PET-OMat-S (machine-learned potential) gives Ca4Pd (space group Pm-3m) a cell volume per atom of 36.9 Å3/atom.
WC gives Sc3GeTe2 (space group P-3m1) a cell volume per atom of 23.4 Å3/atom.
r²SCAN gives BaSrBiF (space group P4/nmm) a cell volume per atom of 33.1 Å3/atom.
MACE-MPA-0 (machine-learned potential) predicts that Sc6GaN7 (space group Immm) has a cell volume per atom of 11.3 Å3/atom.
GGA-PBEsol predicts that RbNaZn2P2 (space group P-3m1) has a cell volume per atom of 22.5 Å3/atom.
GGA-PBEsol predicts that PbHg4S4Se (space group R3m) has a cell volume per atom of 27.5 Å3/atom.
optPBE-vdW predicts that NbAgCu4 (space group F-43m) has a cell volume per atom of 13.9 Å3/atom.
r2SCAN+rVV10 gives Cs2MgPbTe4 (space group I-42m) a cell volume per atom of 39.1 Å3/atom.
AM05 gives Sn2Ge4SiC (space group Fmm2) (+1.6% axial strain in the [001] direction) a cell volume per atom of 22.2 Å3/atom.
optB88-vdW gives Ti2WAl (space group P4/mmm) a cell volume per atom of 16.2 Å3/atom.
HISS gives SrRhSn (space group P4/nmm) a cell volume per atom of 25.6 Å3/atom.
HSE06+D3(BJ) predicts that InB2N2P (space group P3m1) (remark: doubtful: it relaxed to a cell whose proportions differ from the given one's by over 8%) has a cell volume per atom of 11.4 Å3/atom.
r²SCAN predicts that ordered In0.75Al0.25Bi (space group R3m) has a cell volume per atom of 36.9 Å3/atom.
GGA-PBEsol predicts that Li2CuPS4 (space group I-4) has a cell volume per atom of 18.3 Å3/atom.
r²SCAN gives Ag6S2Se (space group I4/mmm) a cell volume per atom of 20.4 Å3/atom.
optB88-vdW gives Al2Se5 (space group C2/m) (-3% axial strain in the [010] direction) a cell volume per atom of 25.0 Å3/atom.
GGA-PBEsol predicts that InAl2P3 (space group P3m1) (-0.5% (0001) biaxial strain) has a cell volume per atom of 21.8 Å3/atom.
PET-OMAD-S (machine-learned potential) predicts that L12 Pt3In (space group Pm-3m) has a cell volume per atom of 15.9 Å3/atom. In the lab, Pt3In (Pm-3m) shows a volume of 15.86 Å³/atom (diffraction).
GGA-PBEsol predicts that Mg3GaN (space group Pm-3m) has a cell volume per atom of 15.5 Å3/atom.
r2SCAN+SOC predicts that Ag2ZnSnS4 (space group Pc) has a cell volume per atom of 23.0 Å3/atom.
PET-OMAD-S+D3(BJ) (machine-learned potential) predicts that ordered Cd0.5Hg0.5S (space group P3m1) (superlattice period 3 + 3) has a cell volume per atom of 24.3 Å3/atom.
AM05 predicts that Cs2BiF6 (space group P-3m1) has a cell volume per atom of 21.4 Å3/atom.
r²SCAN gives ZrSi2C3 (space group P3m1) a cell volume per atom of 12.3 Å3/atom.
r2SCAN+SOC gives CuPd (space group P3m1) a cell volume per atom of 13.4 Å3/atom. As measured, CuPd (Pm-3m) has a volume of 13.34 Å³/atom (diffraction).
r²SCAN gives YPdZn2Al (space group Imm2) a cell volume per atom of 18.2 Å3/atom.
HSE predicts that triclinic CuWO4 (space group P-1) (remark: not the ground state) has a cell volume per atom of 11.4 Å3/atom. In the lab, it shows a volume of 11.02 Å³/atom (diffraction).
HSE predicts that TiRhCu (space group C2/c) (+4.5% biaxial strain in the (010) plane) has a cell volume per atom of 14.7 Å3/atom.
HSE gives ZrAu2Ga (space group Fm-3m) a cell volume per atom of 18.1 Å3/atom.
PET-OMat-S (machine-learned potential) gives ordered Mg0.5Zn0.5O (space group P-6m2) a cell volume per atom of 11.6 Å3/atom.
optPBE-vdW predicts that In5NSb4 (space group I-4) has a cell volume per atom of 31.4 Å3/atom.
HSE predicts that delafossite PdCoO2 (space group R-3m) (+1% axial strain in the [0001] direction) has a cell volume per atom of 10.2 Å3/atom.
r2SCAN+rVV10 predicts that CuAu-I-type PtMn (-0.8% axial strain in the [001] direction) has a cell volume per atom of 14.6 Å3/atom. Experiment gives unstrained PtMn (P4/mmm) a volume of 13.79 Å³/atom (diffraction).